1. GeSi8C [Imm2]: PET-OMAD-S (machine-learned potential) K0 99 GPa
2. WMo3Te8 [P-6m2]: GGA-PBE (remark: doubtful: it includes the strain energy of another functional's geometry) heat of formation -0.16 eV/atom
3. NaBaZrBiO6 [P4_2/mmc]: GGA-PBE (remark: doubtful) hole eff. mass (directional harmonic avg.) 2.118 mₑ
4. Na4Tl2Cr2O7 [P2/c]: PBE+U net magnetic moment μ 0.27 μB per atom
5. cubic perovskite SrFeO3 [Pm-3m]: GGA-PBE (remark: doubtful: the k-mesh, or the interpolation on it, may be too coarse) highest spin magnetic moment among all atomic sites 2.678 Bohr magnetons; vs lab value: ordered moment 2.7 μB (cubic perovskite, for Fe, spiral order, near-stoichiometric oxygen)
6. CdZrN2 [R-3m]: revTPSS calculated direct band gap 2.243 eV
7. K2HfMoO6 [P4/mmm]: GGA-PBEsol average DOS within approximately ±0.2 eV of the Fermi level 0.108 states/eV per atom
8. BiSbSTe2 [Pm], biaxially strained by +0.75% in the (001) plane: GGA-PBEsol (remark: doubtful: the gap is so narrow that the bands may be crossed or inverted) calculated bandgap 0.14 eV
9. Sc2InN3 [Immm], pressurized to 2 GPa: GGA-PBE total (electronic + ionic) dielectric constant 46.2
10. MgSnO2 [Pmc2_1], keeping the MgZnO2 lattice: GGA-PBEsol average DOS within approximately ±0.2 eV of the Fermi level 0.023 states/eV per atom
11. ScBiAl2O6 [R32]: MACE-MPA-0 (machine-learned potential) (remark: without LO-TO splitting) highest optical phonon frequency at Γ 732 1/cm
12. Mn6GeSi [P4/mmm]: RPBE (remark: not the ground state) average DOS within approximately ±0.2 eV of the Fermi level 1.069 states/eV per atom, DOS spin polarization near EF 47.38 %, highest spin magnetic moment among all atomic sites 1.886 Bohr magnetons
13. SrMn2O4 [Pnma]: r²SCAN highest spin magnetic moment among all atomic sites 3.890 Bohr magnetons
14. GdHf2SiC [Cmcm]: PBE+U mean atomic volume 19.6 Å³/atom
15. PdCoNi2 [P-6m2]: PET-OMat-S (machine-learned potential) Hill shear modulus 72.22 GPa, VRH Young's modulus 192.1 GPa, elastic stiffness c11 306.4 GPa, elastic stiffness c12 145.1 GPa, elastic stiffness c13 117.3 GPa, elastic stiffness c33 325.8 GPa
16. Sc3GaAlN5 [I4mm], biaxially strained by -0.75% in the (001) plane: r²SCAN unit-cell parameter a 3.088 angstrom, c 21.96 angstrom, mass per unit volume 4.785 g/cm^3, average nearest-neighbor distance 2.138 angstrom, shortest Al–neighbor distance in the first coordination shell 2.087 angstrom, longest center-to-vertex distance in the Al coordination polyhedron 2.183 angstrom
17. BaAg2O2 [I4_1/amd], biaxially strained by +1% in the (110) plane: GLLB-SC calculated direct band gap 3.184 eV
18. NbTaN2 [P-6m2], P-6m2 atomic arrangement with 25% mixed pairs: r²SCAN mean atomic volume 10.8 Å³/atom
19. MgIn2HfO6 [P-3m1], +0.75% uniaxial strain parallel to [11-20]: r²SCAN unit-cell parameter a 3.480 angstrom, c 12.04 angstrom, mass per unit volume 6.911 g/cm^3, average nearest-neighbor distance 2.087 angstrom, shortest Mg–neighbor distance in the first coordination shell 2.229 angstrom, longest center-to-vertex distance in the Mg coordination polyhedron 2.253 angstrom
20. CuFeZr2O6 [R3]: LDA+U calculated bandgap 1.30 eV
21. Mo2V2S5Se3 [P3m1], -0.8% uniaxial strain parallel to [1-100]: PBE+D3(BJ) calculated bandgap 0.00 eV
22. m-ZrO2, biaxially strained by +1% in the (001) plane: GGA-PBEsol unit-cell parameter a 5.179 angstrom, unit-cell parameter b 5.265 angstrom, c 5.253 angstrom, mass per unit volume 5.802 g/cm^3, average nearest-neighbor distance 2.099 angstrom, shortest O–neighbor distance in the first coordination shell 2.068 angstrom; vs lab value: ZrO2 (monoclinic (baddeleyite), P21/c): a = 5.145, b = 5.208 Å (on the paper's own axes); unstrained ZrO2 (α, monoclinic, P21/c): density 5.68 g/cm³ (293 K)
23. KScPb2Se6 [Amm2]: r²SCAN calculated bandgap 0.00 eV
24. HfZrO4 [P4/mmm], pressurized to 2 GPa: AM05 calculated bandgap 3.29 eV
25. CaZrCd4Sb4 [P2/m], biaxially strained by -0.5% in the (001) plane: GGA-PBEsol strain-induced change in total energy 0.411 meV/atom, half-trace of the in-plane stress tensor (compression negative) -0.368 GPa
26. Sn2S3Se, sheet: HSE (remark: doubtful) EA 4.88 eV
27. Mn2As [P4/nmm], -2.4% uniaxial strain parallel to [110]: GGA-PBEsol mean atomic volume 12.9 Å³/atom; vs lab value: unstrained Mn2As (P4/nmm): volume 14.86 Å³/atom (diffraction)
28. SnPtS4 [C2/m], +3% uniaxial strain along [001]: PET-OMat-S+D3(BJ) (machine-learned potential) strain-induced change in total energy 7.367 meV/atom, uniaxial stress (+ tensile, − compressive) 3.849 GPa
29. WCrP2Cl2 [P-6m2]: GGA-PBEsol (remark: doubtful: it includes the strain energy of another functional's geometry) heat of formation -0.03 eV/atom
30. Cd3Se2Te [P3m1]: GGA-PBEsol mean atomic volume 30.2 Å³/atom
31. W2MoReS8 [Pmm2]: GFN1-xTB (tight binding) (remark: doubtful: it relaxed to a cell whose proportions differ from the given one's by over 8%) mean atomic volume 17.2 Å³/atom
32. V4Mn3AgO12 [C2/m]: PBE+U mean atomic volume 10.6 Å³/atom